Computed values

Q: What does GGA-PBE give for ZrSiC2 in R3m, rhombohedral (+4.5% biaxial strain in the (0001) plane, other dimensions held) (remark: without LO-TO splitting)?
A: The ω_max(Γ) is 692 1/cm.

Task: estimate the r2SCAN+SOC result for GaTh in Cmcm, orthorhombic.
Answer: DOS within ~0.2 eV of EF 0.856 states/eV per atom and ⟨vF⟩ 3.768 10⁵ m/s

Task: estimate the GGA-PBE result for hexagonal close-packed Nb.
Answer: V/N 18.8 Å³ per atom
Experiment gives Nb (Im-3m) a volume of 17.98 Å³/atom (diffraction).

Task: estimate the GGA-PBE result for SnGe2N4 in Pm, monoclinic (-1.5% uniaxial strain along [100]).
Answer: largest Sn–ligand distance in the first coordination shell 2.054 Å and average lateral strain 0.394 %

Task: estimate the MACE-MPA-0 (machine-learned potential) result for AlCuRh in P3m1, trigonal.
Answer: ΔHf -0.29 eV atom⁻¹

Task: estimate the GGA-PBEsol result for B4 MgSe.
Answer: mass density 3.279 g/cm^3, mean distance to the closest neighbouring atom 2.569 Å, unit-cell parameter a 4.220 Å, c-axis lattice parameter 6.783 Å and average nearest-neighbor distance at the 4-coordinate Mg site 2.571 Å
Experiment gives it a = 4.145, c = 6.723 Å (hexagonal). Experiment gives MgSe (rock salt, Fm-3m) a density of 4.21 g/cm³.

Task: estimate the PET-OMAD-S (machine-learned potential) result for hcp Rh in P6_3/mmc, hexagonal (+1% uniaxial strain along [0001], other dimensions held).
Answer: strain energy per atom 1.878 meV per atom and uniaxial normal stress (compression negative) 4.364 GPa

Task: estimate the LDA result for Ni4CdCaO8 in F-43m, cubic.
Answer: ΔHf -1.38 eV atom⁻¹